compound, space group, system, theory, remark, result, measured
hexagonal LiK2F6, P-62m, -, r2SCAN meta-GGA, -, formation energy -1.7 eV atom⁻¹, -
hexagonal LaFCl2, P63/mmc, -, TASK, -, calculated smallest direct gap 5.561 eV, -
orthorhombic AgAu2AsS4, Pmn21, -, DFT (PBEsol), -, formation energy 0.0 eV atom⁻¹, -
tetragonal Ir3Co4Rh, P4mm, P = 6 GPa, optB88-vdW, -, N(E) within ~0.2 eV of EF 1.355 states/eV per atom; near-EF spin polarization -17.71 %; largest on-site spin moment 1.623 Bohr magnetons, -
RuB, P-6m2, at 3 GPa, DFT (PBEsol), -, N(E) within ~0.2 eV of EF 0.265 states/eV per atom; mean Fermi speed 6.803 10⁵ m/s, -
wurtzite GaP, -, -, GFN1-xTB (tight binding), -, volume per atom 23 Å³ per atom, GaP (F-43m): volume 20.24 Å³/atom (diffraction)
monoclinic HfSnPt2Se8, P2/m, -, DFT-LDA, doubtful: it includes the strain energy of another functional's geometry, formation energy -0.6 eV atom⁻¹, -
trigonal Ir2NiSi2, P3m1, -, PET-OMat-S (machine-learned potential), -, single-crystal elastic constant C44 52.80 GPa; Poisson's ratio νH in the Hill approximation 0.432; vL (polycrystal) 4.444 km/s; transverse elastic wave velocity in the polycrystal 1.541 km/s; elastic Debye temperature θD 210.5 K, -
CuAgCdGeSe2Te2, P1, -2% uniaxial strain along [010], r2SCAN meta-GGA, -, maximum distance from Ag to its first-shell neighbors 2.769 Å; mean strain normal to the load axis 0.835 %, -
trigonal Ta3CrW2C3, P3m1, -, DFT (PBEsol), -, volume per atom 13 Å³ per atom, -
rhombohedral Ga7P2Bi2Sb3, R3m, -, PET-MAD-S 1.6 (machine-learned potential), -, volume per atom 27 Å³ per atom, -
SeO3, P-421c, -, rev-vdW-DF2, -, optical absorption threshold at 10 per micron 3.049 eV; R(589 nm) 14.95 %; n(589 nm) 2.261; k (589 nm) 0.000; n(193 nm) 2.241; k (193 nm) 1.023, -
tetragonal YRh2B2C, I4/mmm, -, PET-OMat-S (machine-learned potential), without LO-TO splitting, ω_max(Γ) 1254 cm-1, -
Ca3SiO, Imma, -1% uniaxial strain along [100], MS-B86bl, -, E(ε) − E(0) 0.858 meV/atom; uniaxial stress (tension positive) -1.238 GPa, -
monoclinic Co4PtNi3, C2/m, -, EAM (force field), without LO-TO splitting, ω_max(Γ) 307 cm-1, -
tetragonal HfTe, P4/nmm, (001)-plane biaxial strain: +1.2%, optPBE-vdW, -, N(E) within ~0.2 eV of EF 0.675 states/eV per atom; mean Fermi speed 2.949 10⁵ m/s; E(ε) − E(0) 4.291 meV/atom; average in-plane stress (σxx + σyy)/2 (tensile > 0) 2.291 GPa, -
CaZnCdSO6, R3, -, DFT (PBEsol), -, lowest zone-centre optic mode frequency (negative when imaginary) 87.24 cm-1; R(589 nm) 13.89 %; n(589 nm) 2.188; k (589 nm) 0.001; n(193 nm) 2.197; k (193 nm) 0.744, -
tetragonal Sc3Cu4, I4/mmm, (001)-plane biaxial strain: -0.8%, r2SCAN meta-GGA, -, lattice parameter along the a axis 3.266 Å; c lattice constant 21.20 Å; density 5.712 g cm⁻³; average distance from each atom to its closest neighbor 2.662 Å; shortest Sc nearest-neighbour distance 2.703 Å; maximum distance from Sc to its first-shell neighbors 2.749 Å, -
cubic Ca2NbIrO6, Fm-3m, -, HSE06 hybrid DFT, -, calculated band gap Eg 3.1 eV, -
cubic Mo3IrN, Pm-3m, -, r2SCAN meta-GGA, -, calculated band gap Eg 0.0 eV, -
tetragonal FeAl2B2, P4/mbm, -, r2SCAN meta-GGA, -, B0 204 GPa, -
monoclinic MgAgInTe3, Cm, -, M05-2X, -, calculated smallest direct gap 3.672 eV, -
tetragonal Sc5P4S, I4/mmm, -, HISS, -, calculated band gap Eg 0.0 eV, -
WFe2Ni, P4/mmm, -0.8% biaxial strain in the (001) plane, PBEsol+SOC, -, net spin moment 0.4 μB/atom, -
BaIrPb, P4/nmm, at 2 GPa, r2SCAN meta-GGA, -, relative volume change -4.842 %, -
monoclinic Tl2HgSnS4, C2, -, r2SCAN meta-GGA, -, directional harmonic mean hole mass ⟨1/mh*⟩⁻¹ 0.608 m0, -
ScIn3S6, R-3, +1% biaxial strain in the (10-10) plane, r2SCAN meta-GGA, -, out-of-plane strain ε⊥ for the (10-10) orientation -0.936 %, -
orthorhombic ZrTaN2, Pmma, -, DFT (PBEsol), -, B0 309 GPa, -
tetragonal SrCuSF, P4/nmm, -, DFT (PBEsol), -, optical absorption threshold at 10 per micron 2.842 eV; R(589 nm) 22.25 %; n(589 nm) 2.780; k (589 nm) 0.116; n(193 nm) 2.460; k (193 nm) 0.852, -
rhombohedral NbS2, R-3m, (0001)-plane biaxial strain: -1.2%, r2SCAN+D3(BJ), -, out-of-plane strain ε⊥ for the (0001) orientation 0.479 %, -
monoclinic Ge2SSeTe2, P2, -, DFT (PBEsol), -, mean first-shell distance at the Ge site 2.412 Å, -
monoclinic NbWS2Se2, Pm, (001)-plane biaxial strain: +0.8%, r2SCAN+D3(BJ), -, calculated band gap Eg 0.0 eV, -